Formula; Space group; System; Functional; Result; expt.
1T-HfS2; P-3m1; -; rev-vdW-DF2; calculated lowest direct bandgap 1.836 eV; -
PtS2; P63mc; -; DFT-LDA; calculated lowest direct bandgap 0.958 eV; -
potassium lithium magnesium oxide (KLiMgO2); C2/m; -; DD-RSH-CAM; calculated lowest direct bandgap 7.420 eV; -
HgZn2S2Te; P3m1; -; r2SCAN meta-GGA; calculated lowest direct bandgap 0.256 eV; -
ordered Mg0.5Cd0.5Se; P21/m; -; HSE06 hybrid DFT; calculated lowest direct bandgap 1.796 eV; -
Li2TlPO4; I-42m; -; HSE06 hybrid DFT; calculated lowest direct bandgap 4.585 eV; -
lanthanum rhodium fluoride (LaRhF6); R-3; -; r²SCAN0; calculated lowest direct bandgap 5.737 eV; -
α-V2O5; Pmmn; +1% biaxial strain in the (001) plane, other dimensions held; HSE06 hybrid DFT; calculated lowest direct bandgap 3.725 eV; unstrained V2O5 (Pmmn): smallest direct gap = 2.3 eV (powder, diffuse reflectance)
InGa3NP2As; Pmm2; -; evGW0@r²SCAN; calculated lowest direct bandgap 0.699 eV; -
rhombohedral lithium niobate; R3c; -; WC; calculated lowest direct bandgap 3.678 eV; smallest direct gap = 4.0 eV (single crystal, 298 K, direct transition)
Ag2AlBS4; I-4; -; DFT (PBEsol); calculated lowest direct bandgap 2.163 eV; -
In2BN2P; Imm2; -; LAK; calculated lowest direct bandgap 0.567 eV; -
1T-tin diselenide; P-3m1; +1.5% [11-20] uniaxial strain; revM11; calculated lowest direct bandgap 5.859 eV; unstrained SnSe2 (CdI2 type, P-3m1): smallest direct gap = 1.97 eV (single crystal, 77 K, allowed direct transitions, optical absorption edge)
β-gallium selenide; -; +1.5% [1-100] uniaxial strain; CAM-B3LYP; calculated lowest direct bandgap 4.194 eV; unstrained GaSe (P63/mmc): smallest direct gap = 1.97 eV (powder, diffuse reflectance)
ordered CdS0.6Se0.4; I-4m2; under uniaxial strain of +2% in the [001] direction, other dimensions fixed; DD-RSH-CAM; calculated lowest direct bandgap 2.081 eV; -
ordered In0.6Ga0.4P; Imm2; -; optB86b-vdW; calculated lowest direct bandgap 0.794 eV; -
ordered Mg0.5Zn0.5S0.75Se0.25; P3m1; -1% [11-20] uniaxial strain; HSE12s; "calculated lowest direct bandgap 3.045 eV; energy difference ΔE with respect to the unstrained lattice 0.498 meV per atom; applied uniaxial stress (σ > 0 for tension) -0.725 GPa"; -
indium gallium nitride (InGa5N6); P3m1; -; revPBE0; calculated lowest direct bandgap 2.564 eV; -
ordered Sn0.5Si0.5O2; Cmmm; +2% [001] uniaxial strain; SCAN; calculated lowest direct bandgap 2.846 eV; -
lead cadmium sulfide (PbCdS2); R-3m; -; evGW@r²SCAN; calculated lowest direct bandgap 1.816 eV; -
MgPb3SnS5; R3m; -1.2% uniaxial strain along [0001]; PBE0-1/3; "calculated lowest direct bandgap 1.591 eV; energy difference ΔE with respect to the unstrained lattice 0.759 meV per atom; applied uniaxial stress (σ > 0 for tension) -0.830 GPa"; -
alpha-quartz germania; -; [1-100], [11-20] shear strain component = +6.75%; r2SCAN meta-GGA; calculated lowest direct bandgap 4.198 eV; unstrained GeO2 (hexagonal, quartz type, P3121): band gap = 6.6 eV
potassium gold selenide (KAuSe2); P4/mbm; (100) plane strained biaxially by -1%; HSE06 hybrid DFT; "calculated lowest direct bandgap 2.033 eV; energy difference ΔE with respect to the unstrained lattice 1.125 meV per atom; mean in-plane stress σ∥ (positive = tensile) -0.636 GPa"; -
cesium potassium gold chloride (CsK3AuCl3); Pm-3m; (111) plane strained biaxially by +3%; HISS+SOC; calculated lowest direct bandgap 4.503 eV; -